DFT results

r²SCAN+D3(BJ) gives coronene (C24H12) (P = 4 GPa) a cell volume per atom of 8.0 Å3/atom. In the lab, C24H12 (P21/c) at ambient pressure shows a volume of 9.85 Å³/atom (diffraction).
r2SCAN meta-GGA predicts that Br2FeI2Li (C2) (biaxially strained by +1.5% in the (001) plane) has a cell volume per atom of 36.9 Å3/atom.
PET-MAD-S 1.6 (machine-learned potential) gives Al3CuRh4 (R-3m) a cell volume per atom of 13.1 Å3/atom.
GGA-PBEsol gives Al2As3B4PSb2 (Cm) (-3% axial strain in the [010] direction) a cell volume per atom of 17.3 Å3/atom.
r²SCAN+rVV10 gives C6H3Cl3 (C2/c) (biaxially strained by -0.8% in the (001) plane) a cell volume per atom of 14.0 Å3/atom.
PET-OMAD-S+D3(BJ) (machine-learned potential) predicts that C2H4N2O2 (P2_1/c) (P = 1.5 GPa) has a cell volume per atom of 7.8 Å3/atom. Experiment gives C2H4N2O2 (P21/c) at ambient pressure a volume of 9.30 Å³/atom (diffraction).
PET-MAD-S 1.6 (machine-learned potential) predicts that AlAs4Ga6N3 (Imm2) has a cell volume per atom of 17.2 Å3/atom.
GGA-PBEsol predicts that C2N4Si (Pn-3m) has a cell volume per atom of 21.2 Å3/atom.
PBEsol+D3(BJ) predicts that Li2S (dilithium sulfide) (P6_3/mmc) has a cell volume per atom of 14.8 Å3/atom. In the lab, Li2S (Fm-3m) shows a volume of 15.62 Å³/atom (diffraction).
GGA-PBEsol gives GaAl7P2As6 (Pm) (+1% biaxial strain in the (100) plane) a cell volume per atom of 22.5 Å3/atom.
PET-OMat-S (machine-learned potential) gives GeNV3 (Cmcm) a cell volume per atom of 12.0 Å3/atom.
GGA-PBEsol predicts that Co3IrP4Ti4 (P-43m) has a cell volume per atom of 13.8 Å3/atom.
SevenNet-0 (machine-learned potential) gives Ca2IrLa (Cmcm) a cell volume per atom of 31.7 Å3/atom.
WC gives CoCuS2Y4 (Amm2) (biaxially strained by +3% in the (001) plane) a cell volume per atom of 21.2 Å3/atom.
PET-OMAD-S (machine-learned potential) predicts that MoO6Pb3 (C2/m) has a cell volume per atom of 15.1 Å3/atom.
PET-MAD-S 1.6+D3(BJ) (machine-learned potential) predicts that C6H14S5 (C2) (at 3 GPa) has a cell volume per atom of 9.7 Å3/atom.